Simulation summary

| formula | space group | case | functional | remark | result | experiment |
|---|---|---|---|---|---|---|
| LuTiFeCo | F-43m | - | DFT-r2SCAN | - | magnetization M 0.00 μ_B/atom | - |
| TlCuZrS3 | Cmcm | - | DFT-HSE06 | - | computed energy band gap 1.55 eV | - |
| CsPt2Te3 | R-3m | - | a Pourbaix diagram (r2SCAN+rVV10, with tabulated energies of ions and oxides) | - | maximum percentage of non-O, non-H atoms lost to dissolution or gas evolution at pH 1 from −0.7 to 0.7 V 67 %; volume ratio of oxygen-containing solid products to the parent phase at its least stable potential between −0.7 and 0.7 V at pH 1 0.0; maximum Pourbaix decomposition energy at pH 1 from −0.7 to 0.7 V 0.55 eV atom⁻¹ | - |
| GdPt2 | I41/amd | - | DFT-r2SCAN | - | calculated density 14.15 g/cm3; E_coh 6.13 eV atom⁻¹; DOS(E_F) 0.37 per eV per atom | - |
| Sr2Sb2O7 | Imma | - | DFT-HSE06 | - | computed energy band gap 3.41 eV | band gap = 3.86 eV (powder, UV-vis diffuse reflectance) |
| Cs7Co2Cl6F5 | P4/mmm | - | DFT-r2SCAN | - | volume 27.8 Å^3/atom | - |
| MgCd2MnTe4 | Pnma | - | r2SCAN+rVV10 | - | magnetization M 0.00 μ_B/atom | - |
| MnCo2B | Fm-3m | - | DFT-PBE | - | magnetization M 1.00 μ_B/atom | - |
| YAgTe2 | Fd-3m | - | DFT-r2SCAN | - | computed energy band gap 1.31 eV | - |
| CaTiFe3P3 | P4/nmm | without spin polarization | r2SCAN+rVV10 | - | volume 13.5 Å^3/atom | - |
| PdSe2 | C2/c | - | r2SCAN+rVV10 | - | ΔE_f -0.33 eV atom⁻¹ | - |
| PdGeF8 | C2/c | - | DFT-r2SCAN | - | reaction energy for F2 evolution 1.87 eV per molecule; mass loss as F2 in the first decomposition step 11.5 % | - |
| FeCoPt | P-3m1 | - | DFT-r2SCAN | - | calculated density 13.05 g/cm3; decomposition energy (negative if stable) 138 meV atom⁻¹; E_coh 5.15 eV atom⁻¹; DOS(E_F) 0.71 per eV per atom | - |
| RbAgF4 | I4/mcm | - | DFT-r2SCAN | - | magnetization M 0.00 μ_B/atom | - |
| PbSeO3 | Pc | - | DFT-PBE | - | ΔE_f -1.02 eV atom⁻¹ | PbSeO3 (monoclinic, P21/m): formation enthalpy = -537.6 kJ/mol (298 K) |
| CsAuSb | Cmce | - | DFT-r2SCAN | - | ΔE_f -0.57 eV atom⁻¹ | - |
| gamma-CsSnBr3 | - | start: r²SCAN | G0W0 from r2SCAN | - | minimum direct G0W0 band gap (r2SCAN starting point) 1.85 eV; r2SCAN-based G0W0 direct–fundamental gap difference 0.00 eV | - |
| LiGaS2 | I-42d | - | DFT-HSE06 | - | computed energy band gap 4.22 eV | LiGaS2 (orthorhombic Pna21): band gap = 4.15 eV (single crystal, optical absorption) |
| Cs2LiMn3Cl12 | C2/m | - | r2SCAN+U+rVV10 | - | magnetization M 0.67 μ_B/atom | - |
| La2Pt3Ge5 | P4/nmm | - | DFT-r2SCAN | - | magnetization M 0.00 μ_B/atom | - |
| LiSr4As2Te | I4/mcm | - | DFT-PBE | - | ΔE_f -1.04 eV atom⁻¹ | - |
| epsilon-Fe2O3 | - | - | r2SCAN+U | - | largest atomic magnetic moment 3.90 μB; magnetization 0.00 T; ferromagnetic stabilization energy relative to the lowest competing magnetic order -234.4 meV per magnetic atom | Fe2O3 (Pna21): ordered moment = 3.7 μB (nanostructure, for Fe, neutron powder diffraction at 200 K), saturation moment per atom = 0.09378 μB (nanostructure, 5 K, SQUID magnetometry) |
| chalcopyrite AgGaS2 | I-42d | - | DFT-PBE | - | volume 22.1 Å^3/atom | volume = 21.30 Å³/atom (diffraction) |
| Ba2MgPoO6 | Fm-3m | - | DFT-r2SCAN | - | calculated density 7.03 g/cm3; decomposition energy (negative if stable) -71 meV atom⁻¹; E_coh 4.79 eV atom⁻¹ | - |
| IrSeI | C2/m | - | r2SCAN+D4 | - | calculated density 8.61 g/cm3 | - |
| Rb2PdVBr6 | P4/mmm | - | DFT-r2SCAN | - | magnetization M 0.00 μ_B/atom | - |
| NpZn2 | P6/mmm | - | DFT-PBE | - | ΔE_f -0.04 eV atom⁻¹ | - |
| KNb(CN)3 | P-3m1 | - | DFT-r2SCAN | - | calculated density 2.48 g/cm3; decomposition energy (negative if stable) 529 meV atom⁻¹; E_coh 5.58 eV atom⁻¹ | - |
| KTiF5 | C2221 | - | DFT-PBE | - | volume 17.4 Å^3/atom | - |
| Heusler Ru2CrGe | - | - | DFT-PBE | - | calculated density 10.04 g/cm3; decomposition energy (negative if stable) -76 meV atom⁻¹; E_coh 5.56 eV atom⁻¹; DOS(E_F) 0.04 per eV per atom | - |
| Cs2CuBeF6 | P21/m | - | DFT-r2SCAN | the magnetic order is undecided | magnetization M 0.10 μ_B/atom | - |
| (PHClF)(PClF2) | P1 | - | r2SCAN+D4 | - | magnetization M 0.00 μ_B/atom | - |